First-principles data

1. MoAl4 in I4/m, on the lattice of CoAl4: vdW-DF2 density of states N(E) averaged over approximately EF ± 0.2 eV 0.615 states/eV per atom
2. Hg7S2Se2Te3 in R3m: PBEsol+D3(BJ) (remark: doubtful: it includes the strain energy of another functional's geometry) E_f -0.13 eV/atom
3. A15 Cr3Pt: hybrid DFT (HSE06) volume per atom 12.2 Å³ per atom; vs experimental value: volume = 13.08 Å³/atom (diffraction)
4. AsBi3F4O4 in P1: rVV10 volume per atom 17.7 Å³ per atom